Simulation summary

Crystal  Symmetry  System  Functional  Remark  Result  measured
Ge5C3  P-4m2, #115  -  WC  -  near-Fermi-level density of states (DOS, window half-width ≈ 0.2 eV) 0.248 states/eV per atom  -
Ba2ZnP2  Cmc21  -  r²SCAN  -  CBM effective mass 0.51 m_e  -
CuRuC5N6O  I4mm, #107  -  r²SCAN  -  magnetic moment 0.07 μB/atom  -
Ir4Ni5  I4/mmm  -  r²SCAN  -  near-Fermi-level density of states (DOS, window half-width ≈ 0.2 eV) 1.250 states/eV per atom; spin polarisation near the Fermi level -28.76 %; highest spin magnetic moment among all atomic sites 0.924 μB  -
TiCaH6  R-3m, #166  -  PET-MAD-S 1.6 (machine-learned potential)  -  minimum optical phonon frequency ω_min at the Γ point (imaginary modes negative) -552.0 cm⁻¹  -
Zr3HfSe6Te2  P3m1, #156  at 4.5 GPa  vdW-DF-cx  -  near-Fermi-level density of states (DOS, window half-width ≈ 0.4 eV) 0.247 states/eV per atom  -
BiTi7  I4/mmm, #139  -  rVV10  doubtful: it includes the strain energy of another functional's geometry  enthalpy of formation 0.00 eV atom⁻¹  -
Ta8Ge  I4/mmm, #139  -  AM05  -  near-Fermi-level density of states (DOS, window half-width ≈ 0.2 eV) 0.897 states/eV per atom  -
wurtzite BeO  P63mc  -3.6% uniaxial strain along [1-100]  MS1  -  hole effective mass (harmonic mean over directions) 1.078 m_e; strain energy 12.55 meV/atom; uniaxial stress σ (positive in tension) -15.59 GPa  -
ScCuRbF6  P312, #149  on the lattice of RbCuAlF6  rev-vdW-DF2  doubtful: the average over energy may be far from the value at the Fermi level itself, and can even change the other way  near-Fermi-level density of states (DOS, window half-width ≈ 0.2 eV) 0.612 states/eV per atom  -
C4Cl6Ge2O4Ru  P21/c, #14  at 3 GPa  PET-OMat-S+D3(BJ) (machine-learned potential)  -  volume per atom 18.6 Å³ per atom  C4Cl6Ge2O4Ru (P21/c) at ambient pressure: volume 22.58 Å³/atom (diffraction)
In4SiS4  Cc, #9  -1% uniaxial strain along [010]  PBEsol  -  cell length a 13.71 angstrom; lattice parameter b 10.73 angstrom; length of lattice vector c 6.593 angstrom; density 4.666 g/cc; mean nearest-neighbor separation 2.438 angstrom; distance from indium to the closest atom in its first coordination shell 2.732 angstrom  -
Mn3Se4  Fd-3m  on the lattice of Ni3Se4  PBEsol  -  K0 99 GPa  -
RuCaO4  I41/a, #88  -  SevenNet-0 (machine-learned potential)  not the ground state; without LO-TO splitting  ω_max(Γ) 780 cm⁻¹  -
InNb6Ti  Amm2, #38  -  SCAN+rVV10  -  theoretical Eg 0.00 eV  -
CdMg2GeS4  Cm, #8  -  vdW-DF-C09  doubtful  near-Fermi-level density of states (DOS, window half-width ≈ 0.2 eV) 0.022 states/eV per atom  -